DFT-LDA predicts that Hf2TiS6 (P-3m1) has a mean atomic volume of 19.6 Å³ per atom.
In experiments on Cs2TiF6 (P-3m1), the volume is 18.59 Å³/atom (295 K, diffraction). SCAN predicts that Cs2TiF6 (Fm-3m) has a mean atomic volume of 20.0 Å³ per atom.
DFT (PBEsol) predicts that YMoN3 (Ama2) has a mean atomic volume of 14.3 Å³ per atom.
HSE06+D3 gives CuAlTe2 (Pm) (at 1.5 GPa) (remark: doubtful) a mean atomic volume of 24.8 Å³ per atom.
DFT (PBEsol) gives orthorhombic CdPbGeO4 (#26) a mean atomic volume of 13.8 Å³ per atom.
SevenNet-0+D3(BJ) (machine-learned potential) predicts that monoclinic SiSSe (#12) (biaxially strained by -1.5% in the (001) plane) has a mean atomic volume of 24.6 Å³ per atom.
r2SCAN+D3(BJ) gives tetragonal Fr4Na4Te3Se (#107) (+1% uniaxial strain parallel to [110]) a mean atomic volume of 39.3 Å³ per atom.
PET-OMat-S (machine-learned potential) gives Ir6Zn3ZrAl2 (Immm) (-0.75% biaxial strain in the (100) plane) a mean atomic volume of 14.4 Å³ per atom.
HISS gives beta-Ag2CdI4 (#121) (biaxially strained by +1.2% in the (100) plane) a mean atomic volume of 39.7 Å³ per atom.
r2SCAN meta-GGA predicts that monoclinic Li3H3N2 (#6) has a mean atomic volume of 8.1 Å³ per atom.
r2SCAN meta-GGA predicts that tetragonal YCoIrGe2 (#119) has a mean atomic volume of 16.6 Å³ per atom.
HSE06 hybrid DFT predicts that rhombohedral Si5C2Ge3 (#160) (pressure: 2 GPa) has a mean atomic volume of 16.2 Å³ per atom.